Computed values

PbBiOF3 in Pmm2 by r2SCAN+rVV10 => magnetic moment 0.0 μB/atom
ScBaNaH₆ in F4̄3m, #216 by r2SCAN meta-GGA => volume 15 Å³/atom
AuLuTe₂ in P4̄2₁m, #113 by r2SCAN meta-GGA => electronic permittivity 12.77, lowest optical vibration at Γ 7 cm⁻¹, top vibration frequency 162 cm⁻¹
ThGeTe₄ in Cmc2₁, #36 by r2SCAN+D4 => magnetic moment 0.0 μB/atom
4H-stannic sulfide by r2SCAN+rVV10 => electron effective mass 0.42 m_e
PbBaO₂ in C2/c, #15 by G0W0 from r2SCAN (with r2SCAN's spin-orbit coupling added) => calculated least direct gap by G0W0 with spin-orbit coupling 2.99 eV, calculated excess of the least direct gap over the band gap by G0W0 with spin-orbit coupling 0.00 eV
Ba2ZnTeO6 in Fm-3m by HSE06 hybrid DFT => calculated least direct gap 2.62 eV, calculated band gap with spin-orbit coupling 2.62 eV [measured: Ba2ZnTeO6 (12-layer polytype, R-3m): band gap 3.52 eV (powder, UV-visible absorption)]
InGaSeS in P63mc by r2SCAN meta-GGA => density-of-states mass of the electrons 0.15 mₑ, electron mass in the lightest direction 0.15 mₑ, electron mass in the heaviest direction 0.17 mₑ, electrons' distance to the next band at their edge 0.90 eV, density-of-states mass of the holes 0.82 mₑ, hole mass in the lightest direction 0.15 mₑ
SnGaBa in P6₃/mmc, #194, wavelength: 1064, thickness: 10 by DFT (PBEsol) => least plasma energy over polarisations 2.30 eV, reflectance at 1064 nm 50 %, plasmonic quality −ε1/ε2 at 1064 nm 0.00, lightness L* 72, redness a* 7, yellowness b* 0.00
SnGeO₄ in I4̄, #82 by a calculation of effective masses (r2SCAN on HSE06's structure, without spin-orbit coupling) => hole mass in the lightest direction 9.20 mₑ, hole mass in the heaviest direction 13 mₑ, holes' distance to the next band at their edge 0.20 eV, least vertical distance from the electrons' band to the next, near its edge, in r2SCAN 4.98 eV, holes' least distance to the next band, among the states near their edge 0.00 eV
In₂ZnLi₂ in I4₁/amd, #141 by r2SCAN, from the optical spectrum => plasma energy of the free electrons 6.47 eV
NiCo₃Zr₂ in R3̄m, #166 by r2SCAN meta-GGA => density 8.26 g/cm³, energy above competing phases 36 meV/atom, cohesive energy 5.30 eV/atom, states at Fermi level 0.86 per eV per atom
tungsten tetrabromide oxide in I4, #79 by r2SCAN+D4 with independent particles and r2SCAN+D4's gap, where absorption reaches 1 per μm => photon energy at which absorption reaches 1 per μm 1.34 eV
LuK₂SbSe₄ in P2/m, #10 by r2SCAN+rVV10 => formation energy -1.4 eV/atom
scheelite-type lutetium orthoarsenate by HSE06 hybrid DFT => magnetic moment 0.0 μB/atom
GaZn₂AgSe₄ in I4̄, #82 by r2SCAN meta-GGA => volume 24 Å³/atom
Re₂NdB₂ in Fddd, #70 by r2SCAN meta-GGA => density 11.59 g/cm³, energy above competing phases 119 meV/atom, states at Fermi level 0.49 per eV per atom
Ga₃AgLi₂ in I4₁/amd, #141 by r2SCAN meta-GGA => volume 16 Å³/atom
Mo₃K₂As₃ in P6̄m2, #187 by a learned potential, Reuss's bound at 300 K, on a structure that the potential relaxed and DFT didn't => Reuss bulk modulus at 300 K by a learned potential 34.3 GPa
IrMo₂B₂ in P4/mbm, #127 by DFT (PBEsol) => magnetic moment 0.0 μB/atom
CuNbZr₂ in P4/mmm, #123 by r2SCAN meta-GGA => calculated band gap 0.0 eV
In₄Zr₃ in P4/mbm, #127 by r2SCAN meta-GGA => formation energy -0.2 eV/atom
NaMg4V3O12 in I-42d by r2SCAN meta-GGA => volume 11 Å³/atom [measured: volume 11.45 Å³/atom (diffraction)]
cubic perovskite caesium tin bromide by r2SCAN meta-GGA => magnetic moment 0.0 μB/atom